cubic Na2S, biaxially strained by +0.8% in the (001) plane by HSE06@PBE → computed bandgap 3.33 eV
Hg3Te2S (space group P-3m1), at the lattice parameters of In3Te2S by LDA → computed bandgap 0.00 eV
lead titanium tin oxide Pb3Ti2SnO9 (space group Pm), +2.25% biaxial strain parallel to (001), zero out-of-plane strain by r2SCAN0 → computed bandgap 4.51 eV
AlSb (space group F-43m), on the lattice of GaSb by B3PW91 → computed bandgap 2.28 eV [observed: unstrained AlSb (F-43m): band gap 1.6 eV]
MgGeSn4O6 (space group P4mm), at a pressure of 1.5 GPa by HSE06@PBE → computed bandgap 0.90 eV
clinopyroxene MgGeO3 by HSE06@PBE → computed bandgap 4.31 eV [observed: MgGeO3 (Pbca): optical gap 5.68 eV (polycrystal, 295 K, diffuse reflectance)]
lanthanum yttrium oxide La3YO6 (space group R-3), biaxially strained by -3% in the (0001) plane by HSE06@PBE → computed bandgap 5.48 eV
TiO2 (space group P42/nmc) by r²SCAN → computed bandgap 2.89 eV [observed: TiO2 (anatase, I41/amd): band gap 3.2 eV (bulk)]
zinc-blende GaSb (space group F-43m) by B3LYP → computed bandgap 0.89 eV [observed: band gap 0.81 eV (zincblende, 4 K)]
KCaWNbO6 (space group F-43m) by LAK → computed bandgap 0.00 eV
PbAlSiH (space group P3m1) by vdW-DF-cx → computed bandgap 0.00 eV
LaLuTaNbO8 (space group P2), biaxially strained by +1% in the (010) plane by PBE0@PBE → computed bandgap 6.23 eV
MgZn3O4 (space group Cm) by LDA → computed bandgap 1.55 eV [observed: Mg0.25Zn0.75O (alloy, wurtzite, P63mc): band gap 3.8 eV (film, 300 K, optical absorption)]
Y2GeSiO7 (space group Cm) by BLYP+U → computed bandgap 4.66 eV
Li3NbS4 (space group P-43m), on the lattice of Li3CrS4 by HSEsol → computed bandgap 3.69 eV
hafnium titanium oxide HfTi3O8 (space group C222) by GW (G0W0 from PBEsol) → computed bandgap 3.88 eV
rubidium sulfide Rb2S3 (space group Cmc2_1) by HSE06@PBE → computed bandgap 2.35 eV
wurtzite AlN (space group P63mc), on the lattice of WN by HSE06 → computed bandgap 2.64 eV [observed: unstrained AlN (wurtzite, P63mc): band gap 6.23 eV]
copper scandium chromium selenide CuScCr2Se6 (space group R3) by HSE06 → computed bandgap 0.00 eV
beta-quartz GeO2 by PBE → computed bandgap 3.00 eV [observed: GeO2 (amorphous): optical gap 5.6 eV (absorption edge, fused glass)]
MgSiAs2O8 (space group Amm2) by GW (G0W0 from PBE) → computed bandgap 4.77 eV
zirconium hafnium titanium sulfide ZrHf2TiS8 (space group C222), +3% strain applied along the [001] axis by HSE06 → computed bandgap 0.90 eV
tin lead oxide Sn3PbO4, two-dimensional crystal, uniaxial strain of +0.8% in the sheet plane, transverse to the shortest primitive vector by PBEsol → computed bandgap 2.69 eV
Fe4S2TeSe (space group P-6m2) by PBEsol → computed bandgap 0.00 eV
Nb2PtPdSi2 (space group Pmn21) by r²SCAN → computed bandgap 0.00 eV
Mg4Te3Se (space group P-43m) by r²SCAN → computed bandgap 2.72 eV
titanium tin oxide TiSnO4 (space group Pnc2), -0.8% strain applied along the [010] axis by HSE03 → computed bandgap 4.17 eV
SrLa2ZrO6 (space group P21/c) by HSE06@PBE → computed bandgap 4.88 eV
Sc4SeTe5 (space group Cm), at a pressure of 4 GPa by r2SCAN+D3(BJ) → computed bandgap 0.36 eV
MoWSSe3 (space group P3m1), +3% uniaxial strain along [0001] by GLLB-SC → computed bandgap 1.28 eV
intermetallic Fe2Ga (space group Cmmm), at a pressure of 12 GPa by WC → computed bandgap 0.00 eV
Sn3S2Se4 (space group C2/m) by optB88-vdW → computed bandgap 0.52 eV